With HSE06 hybrid DFT, we obtain for Hf2SeS in Imma an atomic volume of 19 Å³/atom. Calculations on TiVN in P4/mmm with DFT (PBEsol) yield an atomic volume of 11 Å³/atom. With r2SCAN meta-GGA, we obtain for Mg4STe3 in Cm, #8 an atomic volume of 31 Å³/atom. With r2SCAN+D4, we obtain for Al2As3In5P4 in R3m, #160 (biaxially strained by +0.8% in the (0001) plane) an atomic volume of 25 Å³/atom. Calculations on MnMo2Ti in F-43m, #216 with AM05 yield an atomic volume of 14 Å³/atom. Calculations on AgMo3 in Cmmm, #65 with r2SCAN meta-GGA yield an atomic volume of 16 Å³/atom. With r2SCAN+rVV10, we obtain for SrSnBr4 in P2/m an atomic volume of 35 Å³/atom. Calculations on Al6Co4NbTa in I4/mmm, #139 (biaxially strained by +1% in the (100) plane) with HSE06 hybrid DFT yield an atomic volume of 13 Å³/atom. With PET-OMat-S (machine-learned potential), we obtain for Cd5Se4Te2Zn in P3m1, #156 an atomic volume of 31 Å³/atom. Calculations on Sc2HfAg in P4/mmm with optB88-vdW yield an atomic volume of 21 Å³/atom. With MS-PBEl, we obtain for NaIr2 in Fd-3m an atomic volume of 17 Å³/atom. Calculations on Br2FLu in Immm, #71 with vdW-DF yield an atomic volume of 30 Å³/atom. Calculations on InTi2 in Cmcm, #63 with r2SCAN+SOC yield an atomic volume of 18 Å³/atom. With r2SCAN meta-GGA, we obtain for lead(IV) sulfide in Pbcn, #60 an atomic volume of 27 Å³/atom. Calculations on Cl4La4SSe3 in Pm, #6 with r2SCAN meta-GGA yield an atomic volume of 25 Å³/atom. With r2SCAN meta-GGA, we obtain for Au2Na2SSe3 in Amm2, #38 an atomic volume of 24 Å³/atom. Calculations on AsGa3InSb3 in Cm, #8 with r2SCAN+SOC yield an atomic volume of 23 Å³/atom. With SCAN+rVV10, we obtain for L21 Ag2InLa an atomic volume of 23 Å³/atom. When it is measured, the volume is 22.90 Å³/atom (diffraction). With PET-OMAD-S (machine-learned potential), we obtain for CGe13 in I-4m2, #119 (biaxially strained by -2% in the (001) plane) an atomic volume of 20 Å³/atom. With PBE0-1/3, we obtain for tetragonal silicon disulfide in I-42d, #122 an atomic volume of 22 Å³/atom. In the lab, it shows a volume of 21.34 Å³/atom (diffraction). With PET-OMat-S (machine-learned potential), we obtain for CaCl4CsRb in I4mm, #107 (biaxially strained by -1.2% in the (001) plane) an atomic volume of 35 Å³/atom. With PET-OMAD-S (machine-learned potential), we obtain for Cd6NSi2 in Fm-3m, #225 an atomic volume of 19 Å³/atom. Calculations on NbTi3Sb2P2 in P3m1 (+3% uniaxial strain along [0001]) with r2SCAN meta-GGA yield an atomic volume of 18 Å³/atom. Calculations on Cd2SSe2Sn2Te in Pmm2, #25 with r2SCAN+SOC yield an atomic volume of 26 Å³/atom. Calculations on LiRuBi2O6 in R3 with HISS (remark: not the ground state) yield an atomic volume of 13 Å³/atom. With r2SCAN meta-GGA, we obtain for Ca2InO6Sb in C2/m, #12 (biaxially strained by +0.8% in the (100) plane) an atomic volume of 13 Å³/atom. With r2SCAN meta-GGA, we obtain for MgLaNi2As2 in P-3m1 an atomic volume of 17 Å³/atom. Calculations on MoN2Zn in P63/mmc, #194 with AM05 yield an atomic volume of 10 Å³/atom. With PET-OMat-S (machine-learned potential), we obtain for Ga3Ge2Mg6Si in C2, #5 an atomic volume of 20 Å³/atom. Calculations on As4Ga4MgSe in R3m, #160 with r2SCAN meta-GGA yield an atomic volume of 23 Å³/atom. Calculations on RuNbCN in Amm2 with r2SCAN+SOC yield an atomic volume of 11 Å³/atom. With DFT (PBEsol), we obtain for GaH4InK2 in Amm2, #38 an atomic volume of 19 Å³/atom.